First-principles data

According to MACE-MPA-0 (machine-learned potential), N₃NbTaV [Pm] ((100) in-plane biaxial strain of +1.2%) has a volume of 10.4 Å3/atom. At the PET-OMat-S (machine-learned potential) level, NiPdSi₂ [P2₁] shows a volume of 13.0 Å3/atom. At the PET-OMat-S (machine-learned potential) level, FeI₆Sr₂ [Fm-3m] (P = 6 GPa) shows a volume of 30.1 Å3/atom. At the PET-MAD-S 1.6 (machine-learned potential) level, MgS₂ [R-3m] (input structure in space group R-3m) shows a volume of 20.5 Å3/atom. At the MACE-MPA-0 (machine-learned potential) level, Cd₂SSe [P3m1] ((0001) in-plane biaxial strain of -4.5%) shows a volume of 26.7 Å3/atom. According to GGA-PBEsol, TiN (titanium nitride) [P6₃/mmc] has a volume of 9.6 Å3/atom. Measurements on TiN (Fm-3m) find a volume of 9.51 Å³/atom (diffraction). At the PET-OMat-S (machine-learned potential) level, TiBi2FeO6 [C2/m] shows a volume of 12.8 Å3/atom. According to PBE+D3(BJ), hcp Zn [P63/mmc] (-2% uniaxial strain along [0001]) has a volume of 14.2 Å3/atom. As measured, unstrained Zn (P63/mmc) has a volume of 15.21 Å³/atom (diffraction). According to GGA-PBEsol, β-cesium chromium trichloride (remark: not the ground state) has a volume of 27.0 Å3/atom. Experiment gives CsCrCl3 (P63mc) a volume of 28.38 Å³/atom (diffraction). At the r²SCAN level, GeO₈TiZr₂ [Cm] ((100) in-plane biaxial strain of +3%) shows a volume of 13.6 Å3/atom. At the rigid-ion Morse (force field) level, BaO₆SnSrTi [Pmmm] (P = 5 GPa) shows a volume of 12.7 Å3/atom. At the PET-OMat-S (machine-learned potential) level, Ge₆O [P-31m] shows a volume of 17.9 Å3/atom. According to PET-MAD-S 1.6 (machine-learned potential), Cu₅In₃O₄ [Pm] (P = 2 GPa) has a volume of 14.7 Å3/atom. According to GGA-PBE, C₄Nb₂TaTi [P2/m] (ε_[100] = +1.5%, uniaxial) has a volume of 11.1 Å3/atom. According to r²SCAN, B2 AuCd [Pm-3m] has a volume of 18.8 Å3/atom. As measured, it has a volume of 18.30 Å³/atom (diffraction). At the CHGNet 0.3.0 (machine-learned potential) level, AsNb₃P₃Ta [Cm] ((001) in-plane biaxial strain of +2%) shows a volume of 16.7 Å3/atom. At the GGA-PBE level, CRuZr [P-62m] ((11-20) in-plane biaxial strain of +1.2%) shows a volume of 12.9 Å3/atom. At the r²SCAN level, NbO₆Pb₂Zr [P4/mmm] (input structure in space group P4/mmm) shows a volume of 13.9 Å3/atom. According to r²SCAN, As₅K₃O₉ [P31m] has a volume of 19.8 Å3/atom. At the PET-OMat-S+D3(BJ) (machine-learned potential) level, GeHfMg₂O₆ [R3] ((0001) in-plane biaxial strain of +1.5%) shows a volume of 10.9 Å3/atom. At the PET-OMAD-S (machine-learned potential) level, AlInP₂ [P-4m2] ((001) in-plane biaxial strain of +1%) shows a volume of 23.0 Å3/atom. According to Tersoff (force field), 2H-gallium arsenide ((0001) in-plane biaxial strain of +1.5%) has a volume of 23.0 Å3/atom. In experiments on unstrained GaAs (F-43m), the volume is 22.59 Å³/atom (diffraction). According to SevenNet-l3i5+D3(BJ) (machine-learned potential), AlB₂N₃ [P6₃/mmc] (P = 1.5 GPa) has a volume of 10.5 Å3/atom. At the r²SCAN level, GaAlSb2 [R3m] shows a volume of 29.2 Å3/atom.